How well do first-principles methods describe Gd2CoSi2 (C2/m)?

Volume: calculated: DFT-r2SCAN 19.34 Å³/atom; PBE+U 19.48 Å³/atom | lab: 19.35 Å³/atom (diffraction)